## V2Ni3 (space group Cmcm, no. 63)
r2SCAN results
density of states within about 0.2 eV of the Fermi level: 0.824 states/eV per atom
spin polarisation near the Fermi level: 7.56 %
shear modulus (Hill average): 74.18 GPa
Young's modulus (Hill average): 199.7 GPa
largest spin moment on one atom: 0.738 μB
Poisson's ratio (Hill average): 0.346

## Ba2CdSeO6 (space group Fm-3m, no. 225)
r2SCAN results
median energy of the optical transitions: 8.507 eV

## Ag5Pt5Sn2 (space group Pmmm, no. 47)
SevenNet-0 (machine-learned potential) results
energy of formation: -0.12 eV per atom

## CeIr3 (space group R-3m), +1.6% uniaxial strain along [11-20], other dimensions held
PET-OMat-S (machine-learned potential) results
energy relative to the unstrained cell: 4.261 meV/atom
uniaxial stress, positive in tension: 4.651 GPa

## W5V2 (space group I4/mmm, no. 139)
PET-OMat-S (machine-learned potential) results
energy of formation: -0.04 eV per atom

## AlNi (space group C2/m)
MACE-MPA-0 (machine-learned potential) results
volume: 13.0 Å³ per atom
experimental value: AlNi (Pm-3m): volume 11.96 Å³/atom (diffraction)

## Cd4Mg3S2Se5 (space group R3m, no. 160), under biaxial strain of +1.2% in the (11-20) plane
HSE06 results
volume: 21.4 Å³ per atom

## Ni2Co7 (space group Immm, no. 71)
PBEsol results
density of states within about 0.2 eV of the Fermi level: 1.067 states/eV per atom
spin polarisation near the Fermi level: -71.48 %
largest spin moment on one atom: 1.691 μB

## chalcopyrite CuGaS2 (space group I-42d), -3.6% biaxial strain in the (110) plane
PET-OMAD-S (machine-learned potential) results
volume: 17.5 Å³ per atom
experimental value: unstrained CuGaS2 (I-42d): volume 18.75 Å³/atom (diffraction)

## Rb3CrO8 (space group I-42m, no. 121), at the lattice parameters of K3CrO8
vdW-DF2 results
calculated band gap: 1.71 eV

## Bi2FeScO6 (space group P4/mmm, no. 123), at the lattice parameters of Bi2FeAlO6
r2SCAN results
mean distance to the nearest neighbour: 2.007 Å
mean distance from the Sc site to its 6 nearest neighbours: 1.951 Å

## Hf5Cd4Al (space group P4/mmm)
r²SCAN+SOC results
energy of formation: -0.08 eV per atom

## Hf4NbN4 (space group I4/m, no. 87)
revTPSS results
remark: doubtful: it includes the strain energy of another functional's geometry
energy of formation: -1.63 eV per atom

## SrZn2Sb2 (space group P-3m1, no. 164), -1.2% strain applied along the [1-100] axis
PBEsol results
volume: 26.3 Å³ per atom
experimental value: unstrained SrZn2Sb2 (P-3m1): volume 27.06 Å³/atom (diffraction)

## C11H15CuCl2N2O2 (space group P1, no. 1), under 2 GPa
PET-MAD-S 1.6+D3(BJ) (machine-learned potential) results
remark: without LO-TO splitting
top optical phonon: 3481 cm⁻¹

## CdGeAs2 (space group Amm2)
r2SCAN results
energy of formation: -0.05 eV per atom
experimental value: CdGeAs2 (I-42d): formation enthalpy -64.8 kJ/mol